crystal & space group & method & volume [Å³ per atom] & experiment \\
\hline
GeTe & Cmc2$_{1}$ & rev-vdW-DF2 & 30.7 & GeTe (Fm-3m): volume 27.16 Å³/atom (diffraction) \\
zircon-type LuPO4 & I41/amd & r2SCAN & 11.5 & volume 11.44 Å³/atom (298 K, diffraction) \\